With DFT (PBE), we obtain for a (010) slab of AlBN2 (about 10 Å thick (on the ordered crystal's own axes), with In for the outermost Al) an average distance from each atom to its closest neighbor of 1.690 angstrom, a thickness excluding van der Waals radii of 9.190 angstrom and a nearest-neighbor distance between a substituted site and the rest of the film of 2.177 angstrom.
With HSE06@PBE, we obtain for a (001) slab of hafnia (about 10 Å thick) an electron affinity (EA) of 3.04 eV.
With vdW-DF-cx, we obtain for Nb replacing Zr (Nb_Zr) (site 2 of 2) in tetragonal HfZr3O8 (P-4m2, #115) (1 in 12) a total magnetization of the cell of 1 μ_B and a largest local magnetic moment (spin contribution) of 0.735 μ_B.
With DFT (PBE), we obtain for a neutral Si monovacancy (V_Si) in hexagonal silicon dioxide (P6322, #182) (36-atom cell) a mean outward NN displacement Δr around the defect of -0.004 angstrom and a maximum host-atom displacement of 0.225 angstrom.
Calculations on rhombohedral Li2TaNbO6 (R-3, #148) with revPBE (remark: doubtful: it includes the strain energy of another functional's geometry) yield an E_f of -2.55 eV atom⁻¹.
Calculations on orthorhombic AlCdZr2Ni4In2 (Amm2, #38) with LAK (remark: doubtful: the average over energy may be far from the value at the Fermi level itself, and can even change the other way) yield an average DOS within approximately ±0.4 eV of the Fermi level of 0.551 states/eV per atom.
Calculations on the tetragonal TiCd(100) surface (P4/nmm, #129) (5.7 Å film) with DFT (PBEsol) yield an average distance from each atom to its closest neighbor of 2.745 angstrom, a slab thickness d between the centres of the outermost atoms of 4.263 angstrom and a smallest interatomic separation of 2.630 angstrom.
With SevenNet-l3i5 (machine-learned potential), we obtain for PbMg2S3O12 (P63/m) a modulus of rigidity (Hill average) of 28.07 GPa, a Hill-averaged Young's modulus of 68.72 GPa, an elastic stiffness coefficient c11 of 66.90 GPa, an elastic stiffness coefficient c12 of 9.19 GPa, an elastic stiffness coefficient c13 of 32.67 GPa and an elastic stiffness coefficient c33 of 124.1 GPa.
Calculations on a neutral Al monovacancy (V_Al) (site 1 of 3) in hexagonal WAl5 (P6322, #182) (36-atom cell) with DFT-LDA yield an average DOS within approximately ±0.4 eV of the Fermi level of 0.268 states/eV per atom.
With DFT (PBEsol), we obtain for orthorhombic MgZn4O5 (Imm2, #44) (remark: doubtful) an orientationally averaged electronic relative permittivity ε_r,∞ of 4.627 and an isotropically averaged refractive index n(λ → ∞) of 2.151.
Calculations on GeSi5N8 (Pm) with PBE+D3(BJ) yield a calculated maximum gap around the Fermi energy of 3.962 eV and a calculated energy separation between the highest filled and lowest empty states of 3.962 eV.
With HSE06 hybrid DFT, we obtain for the tetragonal Pb4TeSSe2(110) surface (P4mm, #99) (15.4 Å film) an electron affinity (EA) of 3.71 eV.
Calculations on a (0001) film of Sc2O3 (about 7 Å thick, with S for the outermost O) with WC yield an average DOS within approximately ±0.2 eV of the Fermi level of 0.219 states/eV per atom.
With SCAN, we obtain for the zincblende aluminum antimonide(110) surface (17.4 Å film) an ionization potential of 5.03 eV. In the lab, it shows an ionisation energy of 5.22 eV ((110) face).
Calculations on the tetragonal rutile vanadium dioxide(100) surface (9.1 Å film) with DFT-LDA yield an average DOS within approximately ±0.2 eV of the Fermi level of 0.440 states/eV per atom, a spin polarization P close to the Fermi level of 79.19 % and a largest local magnetic moment (spin contribution) of 1.472 μ_B.
Calculations on a two-dimensional crystal of monoclinic Ti2Cl3Br3 (Cm, #8) (1 layer) with PBE+D3(BJ) (remark: doubtful) yield an electron affinity (EA) of 5.08 eV.
Calculations on a sheet of SnPb3O4 (I4mm) (1 layer) with DFT-LDA (remark: doubtful) yield an electron affinity (EA) of 1.96 eV.
With PW91, we obtain for B replacing C (B_C) in β-silicon carbide (1 in 16) (remark: doubtful) a total magnetization of the cell of 0.334 μ_B and a largest local magnetic moment (spin contribution) of 0.020 μ_B.
With PET-OMAD-S (machine-learned potential), we obtain for Sn substituting for Ga in GaAlNP (Pmm2) (1 in 8) a ΔE_sub of 1.14 eV.
Calculations on Na4Li2MnCl8 (I4/mmm) with DFT (PBE) yield a net magnetic moment μ of 0.33 μ_B/atom.
Calculations on the monoclinic Ta2NbGe3Si3(001) surface (C2, #5) (20.1 Å film) with DFT-LDA yield a work function φ of 4.58 eV.
Calculations on neutral Cd on the Hg site (Cd_Hg) in monoclinic Cd3HgTe4 (Pm, #6) (32-atom cell, from the pure elements) with PET-OMat-S+D3(BJ) (machine-learned potential) yield a formation energy of -0.55 eV.
With rSCAN, we obtain for diamond cubic silicon a cell volume per atom of 20.1 A^3/atom. When it is measured, the volume is 20.02 Å³/atom (298 K, diffraction).
With DFT (PBE), we obtain for the Heusler Co2MnGa(110) surface (6.1 Å film) a work function φ of 4.66 eV.